Q: What does HSE12s give for Ti3GaAl2 in Cmmm?
A: The near-Fermi-level density of states (DOS, window half-width ≈ 0.2 eV) is 0.521 states/eV per atom.

Q: What does PBEsol give for rhombohedral MgGd3O in R-3m, no. 166?
A: The average volume per atom is 22 Å³/atom.

Task: estimate the r2SCAN result for monoclinic VWGe2Si2 in C2/m, no. 12 (with the lattice vectors of TaWGe2Si2).
Answer: average nearest-neighbor distance ⟨dNN⟩ 2.648 Å and mean bond length between the V site and its 10 nearest neighbours 2.663 Å

Task: estimate the PBEsol result for tetragonal LuScCu2O2Te2 in P4mm, no. 99 (with the lattice vectors of LuScCu2O2Se2).
Answer: lowest zone-center optical phonon frequency (negative if imaginary) 79.52 cm-1

Q: What does PET-OMAD-S+D3(BJ) (machine-learned potential) give for P2SSe2 in C2/m (remark: doubtful: it relaxed to a cell whose proportions differ from the given one's by over 8%)?
A: The lowest zone-center optical phonon frequency (negative if imaginary) is 75.04 cm-1.

Q: What does PBEsol give for tetragonal SrFe2SiP in I4mm, no. 107?
A: The lowest zone-center optical phonon frequency (negative if imaginary) is 151.8 cm-1.

Q: What does optB88-vdW give for monoclinic Ca2Cd3Se4Te in Cm, no. 8?
A: The formation enthalpy is -1.1 eV atom⁻¹.

Task: estimate the GW (G0W0@r2SCAN) result for tetragonal YOBr in P4/nmm, no. 129 (with the lattice vectors of LaOBr).
Answer: theoretical bandgap energy 5.8 eV

Q: What does MACE-MPA-0+D3(BJ) (machine-learned potential) give for rhombohedral ordered In0.75Ga0.25Se in R3m, no. 160 (uniaxial [11-20] strain of +1.6%, laterally clamped)?
A: The lowest zone-center optical phonon frequency (negative if imaginary) is 17.32 cm-1.

Task: estimate the PET-OMat-S (machine-learned potential) result for trigonal SrAg2Se2 in P-3m1, no. 164.
Answer: formation enthalpy -0.9 eV atom⁻¹

Q: What does WC give for trigonal AgAlS2 in P3m1, no. 156?
A: The theoretical bandgap energy is 1.8 eV.
Experiment gives AgAlS2 (I-42d) a band gap of 3.13 eV (single crystal, room-temperature gap).

Task: estimate the evGW@r2SCAN result for monoclinic Ge2Zn3O5 in Cm, no. 8.
Answer: theoretical bandgap energy 4.1 eV

Q: What does TPSS give for orthorhombic ordered CdS0.75Te0.25 in Cmmm, no. 65 (remark: doubtful: it includes the strain energy of another functional's geometry)?
A: The formation enthalpy is -0.4 eV atom⁻¹.

Q: What does PBEsol give for Mg2AlNbO6 in Fm-3m?
A: The Im(ñ) at 193 nm is 0.778, the direction-averaged n(0) is 2.174 and the Δn (ne − no) is 0.000.

Task: estimate the r2SCAN result for Cs2Hg3Hf2S8 in P-1 (remark: doubtful).
Answer: direction-averaged hole mass mh (harmonic mean) 3.262 m₀

Q: What does AM05 give for hexagonal Hf2Al in P6_3/mmc, no. 194?
A: The theoretical bandgap energy is 0.0 eV.

Task: estimate the rVV10 result for monoclinic PtNiS4 in C2/m, no. 12 (remark: without LO-TO splitting).
Answer: highest optical phonon frequency at Γ 340 cm-1

Q: What does MACE-MPA-0 (machine-learned potential) give for tetragonal Sc2S in P4/nmm, no. 129?
A: The average volume per atom is 20 Å³/atom.

Task: estimate the MACE-MPA-0 (machine-learned potential) result for trigonal Sb3GaN4 in P3m1, no. 156.
Answer: bulk modulus B 88 GPa

Q: What does PET-MAD-S 1.6 (machine-learned potential) give for tetragonal Lu2WO6 in I-42m, no. 121?
A: The c44 is 37.96 GPa, the isotropic Poisson ratio (VRH) is 0.353, the vL (polycrystal) is 4.801 km/s, the transverse wave speed cT in a polycrystalline solid is 2.286 km/s and the Debye temperature from elastic constants is 321.4 K.

Q: What does rVV10 give for rhombohedral Mg2AsPS6 in R3, no. 146?
A: The lowest zone-center optical phonon frequency (negative if imaginary) is 83.24 cm-1.

Q: What does MS-PBEl give for FeAl in Imma (+1% biaxial strain in the (001) plane) (remark: doubtful: it relaxed to a cell whose proportions differ from the given one's by over 8%)?
A: The average volume per atom is 13 Å³/atom.
Experimentally, unstrained FeAl (Pm-3m) has a volume of 12.32 Å³/atom (diffraction).

Q: What does PBEsol+SOC give for SrLaIr2P2 in P-3m1?
A: The near-Fermi-level density of states (DOS, window half-width ≈ 0.2 eV) is 0.751 states/eV per atom.

Task: estimate the GW (G0W0@HSE06) result for rhombohedral RbN3 in R-3m, no. 166 (with the lattice vectors of KN3).
Answer: theoretical bandgap energy 7.1 eV